Simulation summary

[DFT-PBEsol] AlTi2N MAX phase: cell volume per atom = 13 Å³/atom
[Tersoff (force field)] Ge, at p = 4 GPa: cell volume per atom = 22 Å³/atom; vs experimental value: Ge (Fd-3m) at ambient pressure: volume 22.63 Å³/atom (diffraction)
[DFT-PBEsol] rocksalt SrS (Fm-3m, no. 225), +3.6% isotropic strain within the (001) plane: cell volume per atom = 28 Å³/atom; vs experimental value: unstrained SrS (Fm-3m): volume 27.27 Å³/atom (diffraction)
[DFT (r2SCAN)] NiB (Cmcm), at 12 GPa: cell volume per atom = 8 Å³/atom; vs experimental value: NiB (Cmcm) at ambient pressure: volume 8.02 Å³/atom (diffraction)
[PET-OMAD-S (machine-learned potential)] NaN3 (R-3m), -1.6% biaxial strain in the (0001) plane: cell volume per atom = 14 Å³/atom
[DFT-PBEsol] CsCl-type PtAl: cell volume per atom = 14 Å³/atom
[PET-MAD-S 1.6 (machine-learned potential)] rhombohedral CuScO2, +1% isotropic strain within the (10-10) plane: cell volume per atom = 13 Å³/atom; vs experimental value: unstrained CuScO2 (R-3m): volume 12.75 Å³/atom (diffraction)
[vdW-DF-cx] fluorite-type LuH2 (Fm-3m), +0.75% biaxial strain in the (001) plane: cell volume per atom = 10 Å³/atom; vs experimental value: unstrained LuH2 (Fm-3m): volume 10.62 Å³/atom (diffraction)
[DFT (r2SCAN)] L12 Rh3Ti: cell volume per atom = 14 Å³/atom; vs experimental value: volume 13.96 Å³/atom (diffraction)
[DFT-PBE] CuAu-ordered In0.5Ga0.5P: cell volume per atom = 24 Å³/atom
[PET-OMAD-S (machine-learned potential)] NaCl-type NaBr: cell volume per atom = 26 Å³/atom; vs experimental value: volume 26.64 Å³/atom (diffraction)
[PET-OMat-S+D3(BJ) (machine-learned potential)] K2Te (Fm-3m), +2% uniaxial strain along [001]: cell volume per atom = 44 Å³/atom; vs experimental value: unstrained K2Te (Fm-3m): volume 46.50 Å³/atom (diffraction)
[DFT-PBE] RuO2 (P4_2/mnm, no. 136): cell volume per atom = 11 Å³/atom; vs experimental value: volume 10.45 Å³/atom (diffraction)
[DFT-PBEsol] wurtzite CdTe: cell volume per atom = 34 Å³/atom; vs experimental value: CdTe (F-43m): volume 34.01 Å³/atom (diffraction)
[LAK] GaSb, +0.75% isotropic strain within the (110) plane: cell volume per atom = 31 Å³/atom
[DFT-PBEsol] zircon-type LuAsO4: cell volume per atom = 13 Å³/atom; vs experimental value: volume 12.53 Å³/atom (diffraction)